HSE predicts that HfTiO4 (P2/c) has a volume per atom of 11 Å³ per atom. In the lab, CuTaN2 (R-3m) shows a volume of 12.38 Å³/atom (293 K, diffraction). HSE gives delafossite CuTaN2 a volume per atom of 12 Å³ per atom.